Computed values

According to PBEsol, gamma-MgH$_{2}$ (space group Pbcn, no. 60) (under biaxial strain of -2% in the (001) plane) has an electron effective mass m* of 0.52 m0. According to LDA, Ba$_{2}$BiTaO$_{6}$ (space group P4/mmm, no. 123) (pressurized to 3 GPa) has a calculated electronic band gap of 0.00 eV. Measurements on Ba2BiTaO6 (R-3) find a band gap of 3.2 eV (film, 40 nm, optical absorption). According to r2SCAN+rVV10, GeSiC$_{2}$ (space group P-6m2, no. 187) (biaxially strained by +1.5% in the (0001) plane, cell otherwise fixed) has a calculated electronic band gap of 1.59 eV. According to r2SCAN, HfZrWMo$_{3}$ (space group R3m, no. 160) (under biaxial strain of -1.5% in the (0001) plane) has a D(E) averaged from about 0.2 eV below to about 0.2 eV above E$_{F}$ of 0.463 states/eV per atom. At the LDA level, Sn2CGe (space group Pmm2) (at 1.5 GPa) shows a D(E) averaged from about 0.2 eV below to about 0.2 eV above E$_{F}$ of 0.291 states/eV per atom and a mean Fermi speed of 7.977 10⁵ m/s. At the PBE level, a nanosheet of CdI$_{2}$ shows an electron affinity χ of 3.68 eV. According to PBE+U, Li4Ti3Cr5O16 (space group Cm) has a heat of formation of -2.71 eV atom⁻¹. According to EAM (force field), NiCuAl$_{2}$ (space group Cmmm, no. 65) has a lowest optical phonon frequency at Γ (imaginary shown as negative) of -147.4 cm^-1. According to PBE, InGaAlP$_{3}$ (space group Imm2, no. 44) (under biaxial strain of +2% in the (001) plane) has an electron effective mass m* of 0.11 m0. At the PBE level, Ga$_{2}$PF (space group R3m, no. 160) shows an electron effective mass m* of 0.10 m0. At the r2SCAN level, B2 CoAl (space group Pm-3m, no. 221) (in the unit cell of CoFe) (remark: doubtful) shows a spin polarization ratio near the Fermi energy of 62.77 %. At the PET-MAD-S 1.6 (machine-learned potential) level, InBAl$_{2}$P$_{4}$ (space group P3m1, no. 156) shows a heat of formation of -0.31 eV atom⁻¹. At the GFN1-xTB (tight binding) level, WMoS$_{2}$Se$_{2}$ (space group Pm, no. 6) (biaxially strained by +3% in the (001) plane, cell otherwise fixed) (remark: doubtful: it relaxed to a cell whose proportions differ from the given one's by over 8%) shows an electron effective mass m* of 0.74 m0. According to r2SCAN, B$_{4}$P$_{2}$AsSb (space group Cm, no. 8) (remark: without LO-TO splitting) has a highest optical phonon frequency at Γ of 768 cm^-1. At the LDA level, VFeNiGe (space group F-43m) shows a net magnetization of 0.20 μ_B/atom. At the PET-OMat-S (machine-learned potential) level, Y$_{3}$NTe$_{3}$ (space group P-62m, no. 189) shows a modulus of rigidity (Hill average) of 22.21 GPa, a polycrystalline Young's modulus (Hill) of 57.65 GPa, an elastic stiffness constant C$_{11}$ of 85.30 GPa, an elastic stiffness constant C$_{12}$ of 28.16 GPa, an elastic stiffness constant C$_{13}$ of 23.75 GPa and an elastic stiffness constant C$_{33}$ of 107.2 GPa. According to PBEsol, CaCrMoO6 (space group P312) (on the lattice of CaTiMoO6) has a calculated electronic band gap of 0.00 eV. At the PBE0@PBE level, a nanosheet of AlN (ε$_{xx}$ = +1.6%, other strain components zero, x ∥ shortest lattice vector) shows a calculated minimum direct energy gap of 5.499 eV. According to PET-OMat-S (machine-learned potential), ZrNb$_{3}$Si$_{2}$Ge$_{2}$ (space group Pmm2, no. 25) (remark: doubtful: it relaxed to a cell whose proportions differ from the given one's by over 8%) has a modulus of rigidity (Hill average) of 48.49 GPa and a polycrystalline Young's modulus (Hill) of 130.5 GPa. At the PBEsol level, Fe$_{4}$Co$_{3}$Pt (space group P4/mmm, no. 123) (in the unit cell of Fe$_{4}$Co$_{3}$Ni) shows a net magnetization of 2.11 μ_B/atom. According to PBE, TaWO$_{4}$ (space group Cmmm, no. 65) (biaxially strained by +2% in the (001) plane, cell otherwise fixed) has a D(E) averaged from about 0.2 eV below to about 0.2 eV above E$_{F}$ of 0.455 states/eV per atom, an E$_{strain}$ of 17.90 meV per atom and a mean biaxial stress (tension positive) of 12.02 GPa. At the PBE level, HgZnTe2 (space group P3m1) (+1.5% uniaxial strain along [0001]) (remark: without LO-TO splitting) shows a highest optical phonon frequency at Γ of 156 cm^-1. At the HSE06 level, HgZnSTe (space group P3m1, no. 156) (biaxially strained by +1.5% in the (0001) plane, cell otherwise fixed) shows a calculated electronic band gap of 0.56 eV. According to PBE+D3(BJ), Sn$_{2}$S$_{3}$Se (space group P3m1, no. 156) has an average volume per atom of 23.4 Å³/atom. According to PBE, CdAs (space group Pbca, no. 61) (remark: doubtful: the gap is so narrow that the bands may be crossed or inverted) has a calculated electronic band gap of 0.08 eV. According to PBE, B1 ZnO has a Poisson's ratio (Hill) of 0.334, a v$_{L}$ (polycrystal) of 6.121 km s⁻¹, a polycrystalline shear wave velocity of 3.057 km s⁻¹ and a Debye temperature from elastic constants of 470.7 K. Experiment gives ZnO (P63mc) a longitudinal speed of sound of 6.33 km/s and a Debye temperature of 414 K (calorimetric, T→0 limit from published cryogenic heat capacities). Experiment gives ZnO (hexagonal, P63mc) a Poisson's ratio of 0.358 (polycrystal, 293 K). Experiment gives ZnO (wurtzite, P63mc) a transverse speed of sound of 2.833 km/s (single crystal, 293 K, Hill average from single-crystal constants, ultrasonic pulse). At the PBE+D3(BJ) level, hexagonal CuSiN2 (space group P-6m2) shows a D(E) averaged from about 0.2 eV below to about 0.2 eV above E$_{F}$ of 0.268 states/eV per atom and a mean Fermi speed of 5.586 10⁵ m/s. According to LAK, ZnCdSn2O6 (space group R3) (remark: doubtful: it includes the strain energy of another functional's geometry) has a heat of formation of -1.83 eV atom⁻¹. At the PBE level, CdZn$_{2}$Se$_{3}$ (space group Cm, no. 8) (ordered variant in Cm) shows a heat of formation of -0.66 eV atom⁻¹. At the PBEsol level, α-Sn (space group Fd-3m) shows an estimated Vickers hardness (empirical correlation) of 3.398 GPa, a v$_{L}$ (polycrystal) of 3.574 km s⁻¹, a polycrystalline shear wave velocity of 1.990 km s⁻¹ and a Debye temperature from elastic constants of 202.3 K. As measured, it has a Debye temperature of 210 K (gray, calorimetric, low-temperature limit). As measured, Sn (I41/amd) has a Knoop hardness of 7.2 kgf/mm² (polycrystal, 25 g load), a longitudinal speed of sound of 3380 m/s, or 3.38 km/s (293 K) and a transverse speed of sound of 1.61 km/s. According to PBE, Pt2In3Sn (space group R3m) has a D(E) averaged from about 0.2 eV below to about 0.2 eV above E$_{F}$ of 0.407 states/eV per atom. At the PBE level, Fe$_{2}$NO$_{5}$ (space group I4$_{1}$/amd, no. 141) shows a D(E) averaged from about 0.4 eV below to about 0.4 eV above E$_{F}$ of 0.132 states/eV per atom and a largest local magnetic moment (spin contribution) of 3.773 μ_B.